MgPb₃ [Pm3̄m, no. 221]; DFT (PBEsol); cell volume per atom: 28 Å³/atom
CsCl-type PtSc; MACE-MPA-0 (machine-learned potential); cell volume per atom: 18 Å³/atom; vs experiment: volume 17.48 Å³/atom (diffraction)
HfO₄Zr [Pmmn, no. 59], +0.5% uniaxial strain along [100]; DFT-LDA; cell volume per atom: 11 Å³/atom
In₈SSeTe₆ [Cmm2, no. 35]; r2SCAN+rVV10; cell volume per atom: 31 Å³/atom
AsGa₃Sb₂ [Imm2, no. 44], -0.5% uniaxial strain along [010]; PET-OMAD-S (machine-learned potential); cell volume per atom: 26 Å³/atom
InO₆TlV₂ [R3̄, no. 148], R-3 order with 100% unlike pairs; DFT (PBE); cell volume per atom: 25 Å³/atom
Cd₂S₃SeZn₂ [R3m, no. 160], +3% uniaxial strain along [0001]; SevenNet-0+D3(BJ) (machine-learned potential); cell volume per atom: 23 Å³/atom
antifluorite CMg₂; DFT (PBEsol); cell volume per atom: 13 Å³/atom
Li6Hf2O7 [C2/c], +2.4% uniaxial strain along [100]; SevenNet-0+D3(BJ) (machine-learned potential); cell volume per atom: 10 Å³/atom
KO₆ScZr₂ [Amm2, no. 38]; DFT (r2SCAN); cell volume per atom: 14 Å³/atom
CuF₈Na₄Pd [P1̄, no. 2], +1.6% biaxial strain in the (100) plane; DFT (PBEsol); cell volume per atom: 13 Å³/atom
Pt3Ge [C2/m], at 6 GPa; MACE-MPA-0 (machine-learned potential); cell volume per atom: 15 Å³/atom
MgZn4O5 [R3m], at 5 GPa; DFT (PBEsol); cell volume per atom: 11 Å³/atom
Ag₃AuIn₂ [P6̄m2, no. 187], at 8 GPa; DFT (PBEsol); cell volume per atom: 17 Å³/atom
CoFePt [Imm2, no. 44]; DFT (PBEsol); cell volume per atom: 12 Å³/atom
BiO₄Sb [Cmmm, no. 65], +2.4% uniaxial strain along [010]; TPSS; cell volume per atom: 15 Å³/atom; vs experiment: unstrained BiO4Sb (C2/c): volume 12.86 Å³/atom (293 K, diffraction)
NbZrN2 [P-6m2]; DFT (PBEsol); cell volume per atom: 11 Å³/atom
L21 CuNi₂Sn; SevenNet-l3i5 (machine-learned potential); cell volume per atom: 13 Å³/atom; vs experiment: volume 13.05 Å³/atom (diffraction)
hexagonal Ni2In [P63/mmc], at 8 GPa; DFT (PBEsol); cell volume per atom: 13 Å³/atom; vs experiment: Ni2In (P63/mmc) at ambient pressure: volume 12.97 Å³/atom (diffraction)
sulvanite Cu₃NbS₄ [P4̄3m, no. 215], -1% uniaxial strain along [001]; MACE-MPA-0 (machine-learned potential); cell volume per atom: 21 Å³/atom; vs experiment: unstrained Cu3NbS4 (P-43m): volume 20.80 Å³/atom (294 K, diffraction)
Ge₅STe₄ [I4/mmm, no. 139]; DFT (PBE); cell volume per atom: 26 Å³/atom
SnTi₂ [P6₃/mmc, no. 194]; PET-OMat-S (machine-learned potential); cell volume per atom: 18 Å³/atom; vs experiment: volume 17.81 Å³/atom (diffraction)
YFe3GaBi [P-6m2], -1.5% uniaxial strain along [1-100]; SevenNet-0 (machine-learned potential); cell volume per atom: 18 Å³/atom
AlN₄Sc₃ [P4/mmm, no. 123], +1.2% uniaxial strain along [110]; DFT (PBEsol); cell volume per atom: 11 Å³/atom